PBE predicts that AlGa3P2As2 [R3m, #160] has a calculated band gap of 0.87 eV.
HSE06@PBE predicts that the (010) surface of In2Al2PAs3 [Cm, #8] (10.2 Å film) has a calculated band gap of 1.45 eV.
B3LYP gives MgZn3Si4N8 [P1, #1] a calculated band gap of 5.45 eV.
MS2 predicts that ε-GaSe has a calculated band gap of 1.25 eV. When it is measured, the band gap is 2.1 eV (layered bulk, photoluminescence).
PBE0 gives hexagonal WO3 [P6/mmm, #191] a calculated band gap of 2.44 eV. In the lab, WO3 (hexagonal, P6/mmm) shows a band gap of 2.74 eV (nanostructure, UV-vis diffuse reflectance).
LDA predicts that PbSiGe6 [Amm2, #38] has a calculated band gap of 0.00 eV.
PBEsol predicts that the (11-20) surface of In3P2As [P3m1, #156] (8.4 Å film) has a calculated band gap of 1.12 eV.
PBEsol predicts that AlGaH6 [Imma] has a calculated band gap of 1.00 eV.